Computed values

Formula	Symmetry	System	Method	Remark	Result	experimental value
In2GaPSb2	Imm2	-	PET-OMat-S (machine-learned potential)	-	G_VRH 24.19 GPa; Young's modulus (Voigt–Reuss–Hill average) 61.47 GPa; Poisson's ratio from the Hill-averaged bulk and shear moduli 0.271; theoretical Vickers hardness (Hv, empirical model) 3.653 GPa; longitudinal sound velocity vl (polycrystalline) 3.853 km s⁻¹; aggregate shear-wave velocity VS 2.161 km s⁻¹	-
Zn2SiO4	I-42d	+1.5% biaxial strain in the (001) plane	PET-OMat-S (machine-learned potential)	-	E(ε) − E(0) 2.300 meV/atom; direction-averaged in-plane stress σip (positive for tension) 2.131 GPa	-
GaAlAsP	Cm	+3% uniaxial strain along [100], other dimensions held	HSE06@PBE	-	theoretical E_gap 2.06 eV	-
AsB3O6	C2	-	HSE06@PBE	-	theoretical E_gap 6.19 eV	-
indium gallium aluminum phosphide (InGaAlP3)	P6_3mc	-	PET-OMat-S (machine-learned potential)	-	elastic stiffness coefficient c44 34.09 GPa; Poisson's ratio from the Hill-averaged bulk and shear moduli 0.262; theoretical Vickers hardness (Hv, empirical model) 6.013 GPa; longitudinal sound velocity vl (polycrystalline) 5.758 km s⁻¹; aggregate shear-wave velocity VS 3.272 km s⁻¹; Debye temperature derived from elastic moduli 382.8 K	-
ordered CdS0.5Se0.5	P3m1	-	Stillinger-Weber (force field)	-	mean atomic volume 26.2 Å^3/atom	-
VNbCN	P3m1	-	PBE	-	formation enthalpy -0.64 eV per atom	-
ordered Hg0.25Zn0.75S	P3m1	+2% biaxial strain in the (10-10) plane, other dimensions held	PBE0@PBE	-	theoretical Eg (direct) 2.463 eV	-
Hf3SeS5	-	freestanding sheet	HSE06@PBE	-	electron affinity 4.71 eV	-
ordered W0.75Mo0.25Se1.5Te0.5	Pmm2	-	r²SCAN	doubtful: the k-points may have missed a band edge, or a crossing of bands	effective mass of electrons 0.64 mₑ	-
yttrium indium nitride (YInN2)	P-4m2	-	r²SCAN	-	hole effective mass (harmonic mean over directions) 0.975 mₑ	-
TaNbAl6	C2	-	LDA	-	electronic density of states near the Fermi level (within about 0.4 eV) 0.166 states/eV per atom	-
Hf-Fe-Co compound Hf2FeCo3	P6_3/mmc	-	PBE	-	mean atomic volume 13.7 Å^3/atom	-
ordered Ca0.5Sr0.5SnO3	P4/mmm	at 6 GPa	rigid-ion Morse (force field)	-	mean atomic volume 12.7 Å^3/atom	-
Pt-Pb compound PtPb4	Ccce	-	PBEsol	-	electronic density of states near the Fermi level (within about 0.2 eV) 0.398 states/eV per atom	-
Y2TaAsO8	Cm	-2% biaxial strain in the (100) plane	r²SCAN	doubtful	hole effective mass (harmonic mean over directions) 3.584 mₑ	-
ordered W0.5Mo0.5S2	-	freestanding sheet, +1.5% biaxial strain in its plane	PBE	-	electron affinity 4.33 eV	-
cobalt iridium silicide (CoIr3Si4)	Pm	-	PET-OMat-S (machine-learned potential)	-	mean atomic volume 13.8 Å^3/atom	-
RbO	Immm	-	HSE06@PBE	-	theoretical E_gap 3.44 eV	-
SnSi3	P3m1	on the lattice of GeSi3	PBE	-	elastic stiffness coefficient c33 223.3 GPa; elastic stiffness coefficient c44 32.98 GPa; Poisson's ratio from the Hill-averaged bulk and shear moduli 0.344; longitudinal sound velocity vl (polycrystalline) 6.440 km s⁻¹; aggregate shear-wave velocity VS 3.142 km s⁻¹; Debye temperature derived from elastic moduli 380.1 K	-
ordered Hf0.5Zr0.5O2	P-4m2	at 3 GPa	vdW-DF	-	mean atomic volume 11.6 Å^3/atom	-
boron arsenide (BAs)	P-6m2	-	rev-vdW-DF2	without LO-TO splitting	highest phonon wavenumber at q = 0 (without LO–TO splitting) 822 cm^-1	BAs (zinc blende, F-43m): highest zone-centre phonon = 698 cm⁻¹ (single crystal, 294 K, Raman spectroscopy)
ordered PbAl0.25Ga0.75SiH	P3m1	-	PBE	-	electronic density of states near the Fermi level (within about 0.4 eV) 0.173 states/eV per atom	-
Zr2CSn MAX phase	P63/mmc	-0.75% biaxial strain in the (0001) plane	SevenNet-0 (machine-learned potential)	-	mean atomic volume 18.1 Å^3/atom	-